DFT results

HSE06 hybrid DFT run on MgZn4Se5 (space group I-4m2) finished: volume = 23.8 Å³ per atom
MS-B86bl run on W (space group Pm-3n) finished: volume = 16.0 Å³ per atom [experiment: volume = 16.42 Å³/atom (diffraction)]
OFR2 run on Mo finished: volume = 15.4 Å³ per atom [experiment: volume = 15.57 Å³/atom (diffraction)]
DFT-LDA run on Nb2GaAl3 (space group No. 166), at 9 GPa finished: volume = 14.3 Å³ per atom
SevenNet-0 (machine-learned potential) run on TiTa2C3 (space group Immm) finished: volume = 10.9 Å³ per atom
r2SCAN meta-GGA run on Au3Ag2In (space group No. 187) finished: volume = 18.3 Å³ per atom
Stillinger-Weber (force field) run on β-HgS, +3% biaxial strain in the (001) plane finished: volume = 25.7 Å³ per atom [experiment: unstrained HgS (F-43m): volume = 25.05 Å³/atom (diffraction)]
HSE06 hybrid DFT run on WSe2O (space group P4/mmm) finished: volume = 22.8 Å³ per atom
r2SCAN meta-GGA run on LaInS2 (space group No. 38) finished: volume = 23.9 Å³ per atom
HSEsol run on BaCdPt2Ga (space group I-4m2) finished: volume = 22.0 Å³ per atom
OFR2 run on YScO3 (space group Imma) finished: volume = 12.4 Å³ per atom
HSE06 hybrid DFT run on Na2PtSe2 (space group No. 36), -1.2% uniaxial strain along [010] finished: volume = 22.7 Å³ per atom